Q: What does rev-vdW-DF2 give for Sn$_2$PtTe$_6$ in P-3m1, #164?
A: The density of states within about 0.2 eV of the Fermi level is 0.535 states/eV per atom.

Q: What does PBEsol give for Ba$_3$GeO in Pm-3m, #221 (cell parameters taken from Ba$_3$SnO)?
A: The shear modulus (Hill average) is 24.78 GPa, the Young's modulus (Hill average) is 59.86 GPa, the elastic constant C11 is 70.53 GPa, the elastic constant C12 is 15.97 GPa, the elastic constant C44 is 23.24 GPa and the Poisson's ratio (Hill average) is 0.208.

Task: estimate the PBEsol result for FeB-type HfSi in Pnma.
Answer: density of states within about 0.4 eV of the Fermi level 0.272 states/eV per atom, shear modulus (Hill average) 101.4 GPa, Young's modulus (Hill average) 251.1 GPa, Poisson's ratio (Hill average) 0.238, longitudinal speed of sound in a polycrystal 5.356 km/s and transverse speed of sound in a polycrystal 3.140 km/s

Q: What does PET-OMAD-S (machine-learned potential) give for MgAg$_2$SiTe$_4$ in I-42m, #121 (-1% [110] uniaxial strain)?
A: The energy relative to the unstrained cell is 0.415 meV/atom and the uniaxial stress, positive in tension is -0.386 GPa.

Task: estimate the LDA result for Mo$_4$Mn$_5$CrNi$_2$ in C2/m, #12.
Answer: theoretical band gap 0.00 eV

Task: estimate the r2SCAN result for MoFe$_2$B$_4$ in Immm, #71.
Answer: longest distance from Mo to its first shell of neighbours 2.444 Å

Task: estimate the r²SCAN+rVV10 result for Pt$_2$Co$_2$GeSi$_3$ in Pm, #6 (under +3.6% shear between [001] and [010]).
Answer: density of states within about 0.2 eV of the Fermi level 0.203 states/eV per atom

Task: estimate the SCAN result for NbW4Si3C8 in P3m1.
Answer: density of states within about 0.4 eV of the Fermi level 0.437 states/eV per atom

Q: What does r2SCAN give for KTaSe2 in P63/mmc?
A: The bulk modulus is 67 GPa.

Experiment gives BaSnO3 (cubic perovskite, Pm-3m) at ambient pressure a longitudinal speed of sound of 6150 m/s. Experiment gives BaSnO3 (cubic, Pm-3m) at ambient pressure a transverse speed of sound of 3333 m/s (single crystal, 298 K) and a Debye temperature of 497 K (single crystal, calorimetric).
Q: What does PET-OMAD-S (machine-learned potential) give for cubic barium stannate (under 2 GPa)?
A: The longitudinal speed of sound in a polycrystal is 6.306 km/s, the transverse speed of sound in a polycrystal is 3.680 km/s and the elastic Debye temperature is 505.9 K.

Q: What does HSE06 give for InGa2AlSb4 in I-4?
A: The elastic Debye temperature is 258.5 K.

Q: What does HSE06 give for Eu2Au4AgSn3 in P-4m2?
A: The formation energy is -0.53 eV per atom.

Q: What does r2SCAN give for Pb3Nb2ZrO9 in P-3m1?
A: The formation energy is -2.33 eV per atom.

Q: What does r2SCAN give for PdNi$_7$Si$_8$ in Cm, #8?
A: The volume is 12.3 Å³ per atom.

Q: What does r2SCAN give for ScTi2Cr3 in P4/mmm (+2.4% biaxial strain in the (001) plane) (remark: doubtful)?
A: The magnetic moment is 0.14 μB per atom.

Task: estimate the WC result for Sr$_2$CuAuIn$_4$ in Amm2, #38 (remark: doubtful).
Answer: density of states within about 0.2 eV of the Fermi level 0.399 states/eV per atom

Q: What does HSE06 give for Ti6CoGa2 in P-62m?
A: The density of states within about 0.2 eV of the Fermi level is 0.811 states/eV per atom.

Task: estimate the MVS result for V7Ni in I4/mmm.
Answer: density of states within about 0.2 eV of the Fermi level 0.889 states/eV per atom

Task: estimate the r2SCAN result for Pd$_2$CoNi$_4$ in Imm2, #44 (cell parameters taken from Fe$_2$CoNi$_4$).
Answer: magnetic moment 0.79 μB per atom

Measurements on Lu2V2O7 (Fd-3m) at ambient pressure find an ordered moment of 0.95 μB (powder, for V, 5 K, SQUID saturation moment per V).
Task: estimate the PBEsol result for pyrochlore Lu$_2$V$_2$O$_7$ in Fd-3m, #227 (under 6 GPa).
Answer: spin polarisation near the Fermi level 97.45 % and largest spin moment on one atom 0.993 μB

Q: What does HSE06 give for V$_5$IrSi$_2$ in P-4m2, #115?
A: The density of states within about 0.2 eV of the Fermi level is 0.478 states/eV per atom.

Q: What does MACE-MPA-0 (machine-learned potential) give for Ta$_3$Nb$_5$ in R32, #155?
A: The volume is 18.7 Å³ per atom.

Q: What does HSE06 give for rhombohedral barium bismuthate (-3% strain along [0001], no Poisson relaxation)?
A: The theoretical band gap is 1.07 eV.

Task: estimate the PBEsol result for Ti$_3$HfC$_4$ in Cmmm, #65 (under biaxial strain of -3% in the (001) plane, other dimensions fixed).
Answer: density of states within about 0.2 eV of the Fermi level 0.147 states/eV per atom, energy relative to the unstrained cell 41.55 meV/atom and mean in-plane stress, positive in tension -22.22 GPa

Task: estimate the r2SCAN result for Sc5In4Ge in P4/mmm (+1.5% biaxial strain in the (110) plane).
Answer: volume 22.0 Å³ per atom

Q: What does HSE06 give for BeK$_2$F$_4$ in I-42m, #121?
A: The onset of strong absorption (10 per μm) is 9.695 eV, the reflectance at 589 nm is 1.889 %, the refractive index at 589 nm is 1.319, the extinction coefficient at 589 nm is 0.000, the refractive index at 193 nm is 1.363 and the extinction coefficient at 193 nm is 0.000.

Q: What does LAK give for LuTaO$_4$ (lutetium tantalate) in Cmc2$_1$, #36 (+2% [001] uniaxial strain)?
A: The hole mass (harmonic mean over directions) is 1.963 m_e.

Q: What does r2SCAN give for V8Zn in I4/mmm (+1% uniaxial strain along [100])?
A: The lattice constant c is 3.085 Å, the density is 6.520 g/cm³, the mean distance to the nearest neighbour is 2.558 Å, the shortest distance from Zn to its first shell of neighbours is 2.632 Å, the longest distance from Zn to its first shell of neighbours is 3.085 Å and the mean transverse strain is -0.483 %.

Task: estimate the PET-OMat-S (machine-learned potential) result for Sr$_2$RuPd$_3$Ga$_4$ in P-4m2, #115.
Answer: lowest optical phonon at the zone centre (negative if imaginary) 53.47 cm⁻¹

Q: What does G0W0+BSE give for 2H-CuAlO2 in P63/mmc (+0.8% uniaxial strain along [11-20])?
A: The refractive index at 589 nm with excitons is 2.637.

Task: estimate the vdW-DF-cx result for In$_2$Si in Fm-3m, #225 (remark: doubtful).
Answer: density of states within about 0.2 eV of the Fermi level 0.206 states/eV per atom

Task: estimate the r2SCAN result for Ba3Mg2Cu2Bi4 in P-3m1.
Answer: volume 32.2 Å³ per atom